DFT results

PBEsol+DMFT run on NbVMoSi (Ama2) finished: largest lasting moment of a d shell in the paramagnet = 0.193 μB, largest instantaneous moment of a d shell = 1.856 μB, mass enhancement of the quasiparticles = 1.181
HSE06 hybrid DFT run on triiron silicide (P63/mmc) finished: density of states within about 0.4 eV of the Fermi level = 0.338 states/eV per atom, spin polarisation near the Fermi level = -27.29 %, largest spin moment on one atom = 3.064 μB; vs expt.: Fe3Si (Fm-3m): ordered moment 2.4 μB (for Fe)